Calculated properties

| compound | symmetry | case | experiment | theory | remark | top zone-centre optical mode [cm⁻¹] |
|---|---|---|---|---|---|---|
| wurtzite SiC | - | -1% strain applied along the [112̄0] axis | unstrained SiC (3-layer polytype, F-43m): highest zone-centre phonon = 795 cm⁻¹ (Raman) | EDIP (force field) | without LO-TO splitting | 1099 |
| MgZn3O4 | P3m1 | +1.2% biaxial strain in the (11-20) plane | - | PBEsol | without LO-TO splitting | 577 |
| ordered Sc₀.₅Ga₀.₅N | P4/mmm | lattice fixed to that of ScInN₂ | - | PET-MAD-S 1.6 (machine-learned potential) | without LO-TO splitting | 468 |
| PbSnGe₂ | P4̄m2 | - | - | RPBE | without LO-TO splitting | 196 |